{"formula": "Pa3Ir3Sb4", "sg": "I-43d", "xc": "r²SCAN+rVV10", "volume [Å³/atom]": 22.2}
{"formula": "CaSiN2", "sg": "P2_12_12_1", "xc": "r2SCAN", "volume [Å³/atom]": 11.9, "experiment": "CaSiN2 (Pbca): volume = 12.11 Å³/atom (150 K, diffraction)"}
{"formula": "Mn2V4O13", "sg": "C2/m", "xc": "r²SCAN+U", "volume [Å³/atom]": 12.1}
{"formula": "Sr2TaVO6", "sg": "I4/m", "xc": "r²SCAN+U", "volume [Å³/atom]": 12.4}
{"formula": "MgCO3", "sg": "P6_3/mmc", "xc": "r²SCAN+rVV10", "volume [Å³/atom]": 11.3, "experiment": "MgCO3 (R-3c): volume = 9.31 Å³/atom (diffraction)"}
{"formula": "BaNiO2", "sg": "I-42d", "xc": "r²SCAN+U", "volume [Å³/atom]": 15.4, "experiment": "BaNiO2 (Cmcm): volume = 15.58 Å³/atom (diffraction)"}
{"formula": "ZnMoO4", "sg": "I-4", "xc": "r2SCAN", "volume [Å³/atom]": 24.9, "experiment": "ZnMoO4 (P-1): volume = 14.27 Å³/atom (diffraction)"}
{"formula": "Hg3Al2Cl8", "sg": "P-1", "xc": "r²SCAN+D4", "volume [Å³/atom]": 27.2, "experiment": "Hg3Al2Cl8 (P21/c): volume = 28.89 Å³/atom (diffraction)"}
{"formula": "BaSrCrF6", "sg": "Pmmm", "xc": "r²SCAN+U", "volume [Å³/atom]": 20.7}
{"formula": "CdBr2", "sg": "P-3m1", "xc": "HSEsol", "volume [Å³/atom]": 30.1}
{"formula": "rocksalt LiBr", "sg": "Fm-3m", "xc": "PBE", "volume [Å³/atom]": 20.9, "experiment": "volume = 20.81 Å³/atom (diffraction)"}
{"formula": "TlHg2SbTe4", "sg": "R-3m", "xc": "r²SCAN+rVV10", "volume [Å³/atom]": 34.2}
{"formula": "NpPd3Be2", "sg": "P6/mmm", "xc": "PBE", "volume [Å³/atom]": 15.1}
{"formula": "NbSiBr7", "sg": "P3", "xc": "r²SCAN+D4", "volume [Å³/atom]": 31.7}
{"formula": "Tl2Sn(BO3)2", "sg": "R-3m", "xc": "HSE06", "volume [Å³/atom]": 15.6}
{"formula": "Ca2La2S5", "sg": "C2/m", "xc": "PBE", "volume [Å³/atom]": 28.2}
{"formula": "Li2NiGa2", "sg": "R-3m", "xc": "r2SCAN", "volume [Å³/atom]": 13.0}
{"formula": "AcAuAl", "sg": "Imm2", "xc": "r2SCAN", "volume [Å³/atom]": 25.6}
{"formula": "ZnNi2Co2O5", "sg": "R-3m", "xc": "r²SCAN+U", "volume [Å³/atom]": 9.5}
{"formula": "Mn2Os", "sg": "Pnma", "xc": "r2SCAN", "volume [Å³/atom]": 13.6}
{"formula": "LaMg2ScO5", "sg": "Cmcm", "xc": "r2SCAN", "volume [Å³/atom]": 11.7}
{"formula": "Co2Pd4Pt4Si", "sg": "P4/mmm", "xc": "r2SCAN", "volume [Å³/atom]": 14.7}
{"formula": "wurtzite AlP", "sg": "P63mc", "xc": "HSE06", "volume [Å³/atom]": 20.6}
{"formula": "RbLiBeF4", "sg": "Pna2_1", "xc": "r2SCAN", "volume [Å³/atom]": 14.2}
{"formula": "CrAs2O7", "sg": "P2_1", "xc": "r²SCAN+U", "volume [Å³/atom]": 13.5}
{"formula": "YCuW2O8", "sg": "P-1", "xc": "r2SCAN", "volume [Å³/atom]": 12.9, "experiment": "YCuW2O8 (P1): volume = 12.59 Å³/atom (diffraction)"}
{"formula": "SnCl2F2", "sg": "Cmce", "xc": "r²SCAN+rVV10", "volume [Å³/atom]": 22.4}
{"formula": "Li2FeSiO4", "sg": "P21", "xc": "HSE06", "volume [Å³/atom]": 10.5, "experiment": "Li2FeSiO4 (Pmn21): volume = 10.44 Å³/atom (diffraction)"}
{"formula": "FeRuSb2O8", "sg": "Imm2", "xc": "r²SCAN+U", "volume [Å³/atom]": 11.2}
{"formula": "Be2BCN", "sg": "P6_3/mmc", "xc": "HSE06", "volume [Å³/atom]": 6.8}
{"formula": "Mn2F5", "sg": "C2/c", "xc": "PBE+U", "volume [Å³/atom]": 17.7}
{"formula": "Lu2MgTiO6", "sg": "C2/m", "xc": "r2SCAN", "volume [Å³/atom]": 10.8}